## triclinic KHg (P1̄), -1.5% biaxial strain in the (001) plane
DFT-PBE results
DOS within ~0.2 eV of E_F: 0.452 states/eV per atom

## hexagonal MnB₂ (P6/mmm), -1.5% biaxial strain in the (0001) plane
AM05 results
volume per atom: 7 Å³ per atom
lab value: unstrained MnB2 (P6/mmm): volume = 7.93 Å³/atom (diffraction)

## monoclinic In₂GeSiO₇ (Cm)
DFT-PBEsol results
volume per atom: 12 Å³ per atom

## wurtzite InP (P63mc), +3% uniaxial strain along [0001]
DFT-PBE results
wavenumber of the lowest-lying optical phonon at the Brillouin zone centre (negative if imaginary): 54.61 cm-1

## B2 CoAl (Pm3̄m)
DFT-PBEsol results
DOS within ~0.2 eV of E_F: 0.430 states/eV per atom
mean Fermi speed: 2.835 10⁵ m/s
Drude plasma energy ħω_p averaged over directions: 3.970 eV
⟨ρλ⟩ (orientational average): 17.08 10⁻¹⁶ Ω m²

## orthorhombic Al₂PAs (Pmn2₁)
GW (G0W0@PBE) results
theoretical direct gap E_g,dir: 2.049 eV

## tetragonal FeCo₃ (P4/mmm), +2% biaxial strain in the (100) plane
MEAM (force field) results
elastic strain energy: 10.75 meV per atom
average of the two in-plane principal stresses (tension taken as positive): 7.083 GPa

## monoclinic PbGeSi₄N₈ (Pm)
PET-OMat-S (machine-learned potential) results
remark: without LO-TO splitting
top zone-centre optical mode: 972 cm-1

## trigonal Sc₂Ge₂O₅ (P3̄m1)
DFT (LDA) results
E_form: -2.4 eV per atom

## MnSn2 (I4/mcm), -2.25% biaxial strain in the (100) plane
LAK results
DOS within ~0.2 eV of E_F: 0.407 states/eV per atom
spin polarisation near the Fermi level: -14.74 %
highest spin magnetic moment among all atomic sites: 2.924 Bohr magnetons
lab value: unstrained MnSn2 (I4/mcm): ordered moment = 2.33 μB (for Mn, neutron diffraction)

## B2 AuZn (Pm3̄m)
DFT-PBE results
remark: doubtful
mean Fermi speed: 14.89 10⁵ m/s

## Al3P2As (Imm2)
PBE+D2 results
theoretical direct gap E_g,dir: 1.581 eV

## beta-ZnP₂O₆, +2% uniaxial strain along [100]
DFT-PBEsol results
hole conductivity effective mass (directional harmonic mean): 5.234 m_0
elastic strain energy: 1.048 meV per atom
uniaxial stress (+ tensile, − compressive): 1.478 GPa

## LiMoSO (R3m), at 15 GPa
DFT-PBEsol results
relative volume change: -10.67 %

## monoclinic PtNi₃SiGe₃ (Pm)
DFT-PBEsol results
volume per atom: 14 Å³ per atom

## hexagonal TiO₂ (P6₂22)
SevenNet-0 (machine-learned potential) results
energy relative to the P3121 phase: 1.70 meV per atom